DFT results

| compound | symmetry | case | lab value | theory | cell volume per atom [Å³/atom] |
|---|---|---|---|---|---|
| BaSrLa2CoTe2O12 | R3 | - | - | MACE-MPA-0 (machine-learned potential) | 13.8 |
| arsenic triselenide | C2/m, #12 | under 1.5 GPa | As2Se3 (C2/m) at ambient pressure: volume 23.13 Å³/atom (diffraction) | PET-OMAD-S+D3(BJ) (machine-learned potential) | 20.7 |
| MnCu14Sn | P4/mmm | - | - | DFT-HSE06 | 12.9 |
| MgCdC2N4 | R-3m | - | - | WC | 12.1 |
| Fe2CoPd | Cmmm, #65 | biaxial ε_∥ = +0.5%, (001) plane | - | DFT-PBEsol | 12.2 |
| Ti3TaCd2C2 | P3m1, #156 | - | - | DFT-PBEsol | 14.7 |
| Kr | Fm-3m | at 1.5 GPa | - | DFT (LDA) | 33.0 |
| MgMnCu2N | P4/mmm, #123 | - | - | TPSS | 12.4 |
| CoAu2NiIn | P3m1, #156 | - | - | MACE-MPA-0 (machine-learned potential) | 17.8 |
| CuIn5 | P4/mmm | -1.5% biaxial strain in the (100) plane | - | DFT-r2SCAN | 22.9 |
| TiNb2WCo2 | I4mm, #107 | biaxial ε_∥ = -1.5%, (001) plane | - | HISS | 14.3 |
| Sr2YO3 | P-3m1, #164 | P-3m1 atomic arrangement with 17% mixed pairs | - | SevenNet-l3i5 (machine-learned potential) | 16.5 |